DFT results

Q: What does PBEsol give for Zn4AuCu (space group P4/mmm) (on the lattice of Pd4AuCu)?
A: The D(E) averaged from about 0.2 eV below to about 0.2 eV above E<sub>F</sub> is 0.228 states/eV per atom, the unscreened plasma energy averaged over polarisation directions is 8.630 eV, the in-plane Drude plasma frequency is 8.711 eV, the ħω_p,c is 8.465 eV, the direction-averaged ρλ is 8.951 10⁻¹⁶ Ω m² and the ρλ figure of merit for basal-plane transport is 8.670 10⁻¹⁶ Ω m².

Task: estimate the PET-OMAD-S (machine-learned potential) result for Mg<sub>3</sub>Hf<sub>3</sub>Ir<sub>3</sub>InGa<sub>2</sub> (space group Imm2, orthorhombic).
Answer: K<sub>0</sub> 144 GPa

Task: estimate the r2SCAN result for Na2CdGeSe4 (space group I-4).
Answer: ⟨ε<sub>∞</sub>⟩ 4.858, orientationally averaged refractive index in the long-wavelength limit 2.204 and refractive index difference n<sub>e</sub> − n<sub>o</sub> 0.029

Q: What does HSE06 give for Ga<sub>2</sub>Se<sub>2</sub>Te (space group I4<sub>1</sub>md, tetragonal) ((110) plane strained biaxially by -1.5%) (remark: without LO-TO splitting)?
A: The highest phonon wavenumber at q = 0 (without LO–TO splitting) is 290 cm-1.

Q: What does PBEsol give for CaCu<sub>2</sub>Sn (space group R-3m, rhombohedral) (in the CaPd<sub>2</sub>Sn lattice)?
A: The ρ(300 K) is 22.2 μΩ·cm.

Task: estimate the AM05 result for c-boron nitride (uniaxial ε_[001] = +3.6%, ε<sub>⊥</sub> = 0) (remark: without LO-TO splitting).
Answer: highest phonon wavenumber at q = 0 (without LO–TO splitting) 1013 cm-1
In the lab, unstrained BN (zinc blende, F-43m) shows a highest zone-centre phonon of 1055 cm⁻¹ (UV Raman).

Q: What does r²SCAN+D4 give for BaMg<sub>2</sub>P<sub>2</sub>O<sub>8</sub> (space group P-3, trigonal) (remark: without LO-TO splitting)?
A: The highest phonon wavenumber at q = 0 (without LO–TO splitting) is 1191 cm-1.

Task: estimate the LDA result for Sc<sub>2</sub>Ni<sub>2</sub>Ge (space group Immm, orthorhombic) ((010) plane strained biaxially by +1%).
Answer: calculated band gap 0.00 eV